DFT-LDA run on FeB-type titanium monosilicide, strained +2.4% in shear between [001] and [100] finished: density of states within about 0.2 eV of the Fermi level = 0.322 states/eV per atom
r2SCAN meta-GGA run on NbCu₈ (space group I4/mmm, No. 139) finished: density of states within about 0.2 eV of the Fermi level = 0.638 states/eV per atom
PET-OMat-S (machine-learned potential) run on Mg₂CuAlS₄ (space group I-42m, No. 121) finished: bulk modulus = 65 GPa
r2SCAN meta-GGA run on CdZn4SSe4 (space group I-4m2) finished: mean electron mass = 0.13 electron masses
PET-OMat-S (machine-learned potential) run on Ni2AgCu2 (space group I4mm) finished: energy of formation = 0.10 eV per atom
r2SCAN-L run on Rh₂Au (space group P-3m1, No. 164) finished: volume = 15.4 Å³ per atom
HSE06 hybrid DFT run on Ca₃Cd₂Ge₄ (space group C2/m, No. 12) finished: density of states within about 0.2 eV of the Fermi level = 0.137 states/eV per atom
PBEsol+D3(BJ) run on Ba₂SrS₃ (space group P-3m1, No. 164) finished: volume = 29.1 Å³ per atom
DFT-LDA run on Ti₈Ir₃Cu₅ (space group P4mm, No. 99), lattice fixed to that of Ti₈Co₃Cu₅ finished: density of states within about 0.4 eV of the Fermi level = 0.842 states/eV per atom
GGA-PBEsol run on CuNbO₃ (space group P2₁/c, No. 14), biaxially strained by +1.6% in the (100) plane finished: volume = 11.0 Å³ per atom [observed: unstrained CuNbO3 (C2/m): volume 13.54 Å³/atom (diffraction)]
r2SCAN meta-GGA run on CoTa₂Ge₂ (space group C2/m, No. 12) finished: mean distance from the Co site to its 4 nearest neighbours = 2.289 Å
r2SCAN+D3(BJ) run on SO₃ (sulfur trioxide) (space group P2₁/c, No. 14) finished: shortest distance from S to its first shell of neighbours = 1.401 Å, longest distance from S to its first shell of neighbours = 1.401 Å